First-principles data

Compound & Space group & Case & Theory & Volume [Å³ per atom] & measured \\
\hline
lutetium scandium indium nitride LuScIn$_2$N$_4$ & No. 166 & - & r2SCAN meta-GGA & 12.6 & - \\
barium tantalum oxide Ba$_2$TaO$_4$ & No. 139 & pressurized to 2 GPa & HSE06 hybrid DFT & 15.7 & - \\
L21 TaCo$_2$Ga & - & (001) in-plane biaxial strain of -3.6% & DFT (PBEsol) & 12.6 & unstrained TaCo2Ga (Fm-3m): volume = 12.99 Å³/atom (diffraction) \\
ordered Sn$_{0.25}$Ge$_{0.125}$Si$_{0.625}$ & No. 156 & - & DFT-LDA & 23.1 & - \\